## C22H24N6O12Zn2 (P-1, triclinic)
HSE06 results
calculated band gap: 5.0 eV

## C13H20O3 (P-1, triclinic)
HSE06 results
calculated band gap: 5.1 eV

## Sc2Cu2Bi (P4/mbm, tetragonal)
r²SCAN results
states at the Fermi level per eV per atom of its element (Sc 3d): 0.50
states at the Fermi level per eV per atom of its element (Cu 3d): 0.050
states at the Fermi level per eV per atom of its element (Bi 6s): 0.010
states at the Fermi level per eV per atom of its element (Bi 6p): 0.089

## Ca5MgGa4 (P4/mmm, tetragonal)
r²SCAN results
calculated band gap: 0.0 eV

## SrAg2SnSe2S2 (C2, monoclinic)
r2SCAN+rVV10 results
hole mass (at 6° from c): 0.29 m_e
hole mass (along b): 0.32 m_e
hole mass (at 6° from the normal to the bc plane): 0.96 m_e

## Fe3Pt4Cu2 (C2/m, monoclinic)
r²SCAN results
elastic constant (C44): 116 GPa
elastic constant (C55): 62.7 GPa
elastic constant (C66): 95.8 GPa
elastic constant (C15): 47.4 GPa
elastic constant (C25): -1.2 GPa
elastic constant (C35): -24.8 GPa

## Mg17PtAl11 (Cm)
r²SCAN results
states at Fermi level with spin-orbit coupling: 0.34 per eV per atom
cohesive energy with spin-orbit coupling: 2.65 eV/atom

## Rb3Mg2I2Br5 (I4/mmm, tetragonal)
r2SCAN+rVV10 results
distance to the next valence band: 0.00 eV

## GdCrRuO6 (Cc, monoclinic)
r2SCAN+U shifted to the HSE06 gap results
refractive index at long wavelengths: 2.49
electronic permittivity: 6.19
refractive index at 589 nm: 2.86
birefringence at long wavelengths: 0.302
birefringence at 589 nm: 0.560
onset of direct absorption at 1 per μm: 2.22 eV

## AgCuPO4 (I-4, tetragonal)
r2SCAN+U results
volume: 13 Å³/atom
experiment: AgCuPO4 (P21/c): volume 11.65 Å³/atom (293 K, diffraction)

## VIr (Cmmm, orthorhombic)
r²SCAN results
volume: 14 Å³/atom
experiment: VIr (P4/mmm): volume 14.00 Å³/atom (diffraction)

## Na2Er2B2TeO10 (P21/c, monoclinic)
HSE06 results
remark: 4f levels left out
calculated least direct gap: 5.10 eV
calculated band gap with spin-orbit coupling: 5.05 eV
calculated least direct gap with spin-orbit coupling: 5.10 eV

## C26H28Cl2N4O2RuS2 (C2)
r2SCAN with spin–orbit coupling results
valence spin splitting: 12 meV
conduction spin splitting: 0.00 meV

## CsBa2Nb3O10 (P4/mmm, tetragonal)
r2SCAN shifted to the HSE06 gap results
onset of direct absorption at 1 per μm: 3.77 eV
calculated onset above band gap: 1.01 eV
onset of direct absorption at 10 per μm: 4.28 eV
direct absorption at 589 nm: 0.00 per μm
efficiency of an ideal solar cell 0.5 μm thick by direct absorption: 0.2 %

## C12H11NO3 (P-1, triclinic)
r2SCAN+rVV10 results
electron density of states mass: 6.3 m_e
effective density of conduction states at 300 K: 4e+20 per cm³
distance to the next conduction band: 0.09 eV
hole mass: 5.5 m_e
hole density of states mass: 5.7 m_e
effective density of valence states at 300 K: 3.4e+20 per cm³

## Ba2LaOsO6 (Fm-3m)
HSE06 results
calculated least direct gap: 2.22 eV